Simulation summary

NiAs-type MoN in P63/mmc, hexagonal, -1.5% uniaxial strain along [0001] by DFT-PBEsol -> mean atomic volume 9.8 Å³/atom [measured: unstrained MoN (P63mc): volume 10.01 Å³/atom (diffraction)]
BaHf2O6Sr in Fm-3m, cubic by WC -> bulk modulus B 176 GPa
NaNbO3 in R3m, rhombohedral, +0.8% biaxial strain in the (0001) plane by MACE-MPA-0 (machine-learned potential) -> strain energy per atom 1.208 meV per atom, mean biaxial stress (tension positive) 1.825 GPa
C8NbSi7 in P3m1, trigonal by PET-OMAD-S (machine-learned potential) -> E_form -0.16 eV atom⁻¹
ordered Ge0.0625Si0.9375 in Amm2, orthorhombic, +1.5% biaxial strain in the (010) plane, other dimensions held by CHGNet 0.3.0 (machine-learned potential) -> strain energy per atom 3.734 meV per atom, mean biaxial stress (tension positive) 1.899 GPa
AgTi2 in I4/mmm, tetragonal, +1% biaxial strain in the (001) plane by rev-vdW-DF2 -> calculated electronic band gap 0.00 eV
Sn2CGe in P3m1 by DFT-r2SCAN (remark: doubtful: it includes the strain energy of another functional's geometry) -> E_form 0.60 eV atom⁻¹
cubic AlAs, at 2 GPa by GW (G0W0@LDA) -> calculated lowest direct band-gap energy E_dir 2.554 eV [measured: AlAs (zincblende, F-43m) at ambient pressure: smallest direct gap 3.02 eV (300 K)]
MgZnSSe in P3m1, -0.8% uniaxial strain along [0001] by DFT-PBEsol -> mean lateral strain ε_lat 0.237 %
BiLaO6Ti2 in P4/mmm, tetragonal by SevenNet-l3i5 (machine-learned potential) (remark: without LO-TO splitting) -> highest optical phonon frequency at Γ 645 cm⁻¹
Gd2MnO6Ru in Fm-3m, cubic by CHGNet 0.3.0 (machine-learned potential) (remark: without LO-TO splitting) -> highest optical phonon frequency at Γ 634 cm⁻¹
Fe5Ni in Cmmm, orthorhombic by PW91 -> electronic DOS in a window of about ±0.2 eV centered on the Fermi energy 0.873 states/eV per atom, electron spin polarization in an energy window around EF -52.85 %, highest spin moment of any atom 2.645 μ_B